When Gd2CuO4 (I4/mmm) is measured, the volume is 12.85 Å³/atom (diffraction). According to DFT-PBE, gadolinium copper oxide in No. 139 has a volume of 13.1 Å3/atom. At the PET-MAD-S 1.6 (machine-learned potential) level, Sc2GaAlN4 in P4mm shows a volume of 10.1 Å3/atom. According to DFT-PBE, HfZr$_2$O$_6$ in No. 5 (uniaxial strain ∥ [001]: -3%) has a volume of 25.2 Å3/atom. According to DFT-PBE, Zn2CdHgSe4 in P-42m has a volume of 26.7 Å3/atom. At the DFT-PBE level, CoPd$_5$Ge$_2$Si in No. 6 shows a volume of 14.8 Å3/atom. In experiments on unstrained Cs2AgSbCl6 (Fm-3m), the volume is 30.32 Å³/atom (213 K, diffraction). At the DFT-PBE level, caesium silver antimony chloride double perovskite in No. 225 (biaxially strained by -1.5% in the (001) plane) shows a volume of 31.5 Å3/atom. In experiments on unstrained IrMn (P4/mmm), the volume is 13.53 Å³/atom (diffraction). According to DFT (LDA), IrMn in No. 123 (biaxially strained by -2.4% in the (001) plane) has a volume of 11.9 Å3/atom. According to DFT (LDA), Zn5S3Se2 in Cm has a volume of 19.9 Å3/atom. According to GFN1-xTB (tight binding), Ge$_7$Si$_3$ in No. 160 (under 0.5 GPa) has a volume of 23.5 Å3/atom. At the PET-OMAD-S (machine-learned potential) level, Sc$_3$TiN$_4$ in No. 221 shows a volume of 10.6 Å3/atom. According to AM05, LiNiSeTe in No. 160 (under 12 GPa) has a volume of 15.6 Å3/atom. At the PET-MAD-S 1.6 (machine-learned potential) level, Cs2LiAsI6 in P4/mmm shows a volume of 40.4 Å3/atom. According to PBE+D4, Al$_2$SeS in No. 187 has a volume of 22.9 Å3/atom. According to EAM (force field), CoPtCu$_6$ in No. 187 (biaxially strained by +1.5% in the (0001) plane) has a volume of 11.9 Å3/atom. At the DFT-PBEsol level, Pt$_3$TeO$_6$ in No. 146 shows a volume of 12.9 Å3/atom. According to SevenNet-l3i5+D3(BJ) (machine-learned potential), KLaSn$_2$O$_6$ in No. 123 (uniaxial strain ∥ [001]: +1.5%) has a volume of 13.7 Å3/atom. At the DFT-PBEsol level, TaSiCSn in No. 25 shows a volume of 16.6 Å3/atom. At the rev-vdW-DF2 level, B$_2$NP in No. 187 shows a volume of 12.3 Å3/atom. At the DFT-r2SCAN level, rock-salt caesium bromide in No. 225 shows a volume of 49.0 Å3/atom. At the EAM (force field) level, FePtNi6 in Cmcm (+1.5% biaxial strain in the (010) plane) shows a volume of 11.3 Å3/atom. Experiment gives NiSi (Pnma) a volume of 12.09 Å³/atom (diffraction). According to RPBE, MnP-type nickel monosilicide in No. 62 has a volume of 12.5 Å3/atom. At the DFT (LDA) level, SnC$_2$O$_6$ in No. 21 (under 2.5 GPa) shows a volume of 9.7 Å3/atom. At the PET-MAD-S 1.6+D3(BJ) (machine-learned potential) level, Na$_3$H$_6$TaO$_7$ in No. 146 (biaxially strained by +1.6% in the (0001) plane) shows a volume of 9.8 Å3/atom. At the vdW-DF-cx level, TaWNbP$_3$ in No. 8 shows a volume of 15.3 Å3/atom.